Compound, Symmetry, Case, Functional, Remark, Result, observed
trigonal Cu₂GdO₄Y, #164, -, r2SCAN meta-GGA, -, shear modulus 34 GPa; Young's modulus E 94 GPa, -
L21 Pd₂SnY, -, -, r2SCAN meta-GGA, -, magnetic moment 0.0 μ_B/atom, -
trigonal ordered In₀.₇₅Ga₀.₂₅Se, #156, -, "r2SCAN with the gap of HSE06, with independent particles", -, film extinction coefficient at 248 nm 2.36; n_film(248 nm) 2.71, -
rhombohedral CaHf₂N₄Y, #166, -, r2SCAN meta-GGA, -, reflectance difference between polarizations at 633 nm 40 points; average interband ε2 from 800 to 2500 nm 11.7; average C_abs/V of a small sphere in water (λ = 700–1350 nm) 29.9 μm² per μm³; average C_abs/V of a small sphere in water (λ = 400–700 nm) 7.1 μm² per μm³, -
hexagonal B₃GdO₆, #188, -, "HSE06, on the structure from r2SCAN, of the electrons alone, at long wavelengths", -, refractive index anisotropy (Δn) 0.019; refractive index (RI) 1.483, -
orthorhombic Cd₂MgO₄Sr, #31, -, r2SCAN meta-GGA, -, enthalpy of formation -2.0 eV per atom, -
trigonal BeSeZr, #164, -, DFT (PBEsol), -, shear modulus 17 GPa; Young's modulus E 44 GPa, -
tetragonal As₄GaGeInZn(101) surface, #82, -, r2SCAN meta-GGA, -, γ_surf 0.8 J/m2, -
hexagonal N₂ScZr, #194, "wavelength: 633, thickness: 10", DFT (PBEsol), -, "minimum ħω_p over polarizations 3.65 eV; ωp,mid/ωp,max (principal values) 0.70; spectral width of the transparent region above the lowest plasmon frequency 0.20 eV; 633 nm reflectivity 35 %; plasmonic figure of merit −ε′/ε″ at 633 nm 0.00; L* value 70", -
tetragonal Ag₃As₂Ge₅P₄, #121, -, r2SCAN meta-GGA, -, magnetic moment 0.0 μ_B/atom, -
cubic Cs₂F₆LiSc, #225, -, HSE06 hybrid DFT, -, computed minimum direct band gap 9.15 eV, -
monoclinic Li₄Lu₄Na₂O₉, #12, -, HSE06 hybrid DFT, -, computed minimum direct band gap 4.72 eV; crystallographic density Dx 6.45 g/cm³, -
TiVRe2, Fm-3m, -, DFT (PBEsol), -, volume per atom 14 A^3/atom, -
trigonal C₃Ca₂MgO₉(101̄0) surface, #159, -, r2SCAN meta-GGA, -, γ_surf 0.7 J/m2, -
K2ZnSiS4, C2/c, (10-1) surface, r2SCAN meta-GGA, perhaps lowered by a distortion, γ_surf 0.1 J/m2, -
hexagonal Ga₃Tb, #194, -, r2SCAN meta-GGA, -, volume per atom 19 A^3/atom, Ga3Tb (Pm-3m): volume 19.67 Å³/atom (diffraction)